Crystal; Symmetry; System; experimental value; Theory; Theoretical minimum direct band gap [eV]
h-ScN; -; -; ScN (rock-salt, Fm-3m): smallest direct gap 2.1 eV; GW (G₀W₀@LDA); 2.358
zinc-blende CdTe; F-43m, no. 216; -; band gap 1.45 eV (298 K); GW (G₀W₀@PBE); 1.320
BaSrZrTiO6; Pmm2; -0.8% uniaxial strain along [001]; -; HSE06; 3.928
ordered Sn0.5Ge0.5AlO3; R3, no. 146; +2.4% biaxial strain in the (0001) plane, other dimensions held; -; GLLB-SC; 2.788
α-MoHg2O4; -; +2.4% uniaxial strain along [001], other dimensions held; -; optB88-vdW; 1.741
ordered GeS0.25Se0.5Te0.25; Pm, no. 6; -; -; LDA; 0.641
ordered Sn0.75Ge0.25O2; Cmmm, no. 65; -3% uniaxial strain along [001], other dimensions held; -; rSCAN; 1.678
BaTeF6; Fdd2, no. 43; +2% uniaxial strain along [010], other dimensions held; -; r²SCAN; 6.014
CaNa2OF2; P4/mmm, no. 123; -1% biaxial strain in the (001) plane; -; LDA (VWN); 2.058
zinc-blende BP; -; -; BP (F-43m): smallest direct gap 4.25 eV (film, photo- and electroreflectance); HSE06; 4.413
ZrSiC2; R3m, no. 160; -0.8% uniaxial strain along [0001]; -; PBE; 1.039
Hf2LaKO6; Amm2, no. 38; -; -; HSE06@PBE; 5.673
ordered Cd0.5Zn0.5S0.5Se0.5; P3m1, no. 156; +1.5% biaxial strain in the (0001) plane; Cd0.5Zn0.5S0.5Se0.5 (wurtzite, P63mc): band gap 2.43 eV (film, 300 K, optical transmission); r²SCAN; 1.318
Al2ScLaO6; R32, no. 155; -; -; HSE06; 5.610
Zr3Pb2CaO9; P4mm, no. 99; -; -; HSE06; 4.555
Ba3B2As4; P212121; at 4 GPa; -; HSE06@PBE; 1.544
Al2BiLaO6; Fm-3m, no. 225; -; -; PBE0@PBE; 4.462
ZrOTe; F-43m, no. 216; -; -; GW (G₀W₀@PBE); 0.982
BiSbBr6; -; two-dimensional (2D) nanosheet; -; HSE06; 3.403
ScInO3; R-3; -; -; HSE06; 4.615
ordered In0.125Ga0.625Al0.25Se; P3m1, no. 156; -; -; PBE0@PBE; 2.243
ordered Hf0.5Zr0.5O2; P-4m2, no. 115; -; -; RPBE; 4.377
Zn2SnSiO6; R3; -2.4% biaxial strain in the (0001) plane; -; PBE; 2.559
ordered AlP0.25As0.75; Pmm2, no. 25; +2.25% biaxial strain in the (001) plane; -; PBEsol; 1.106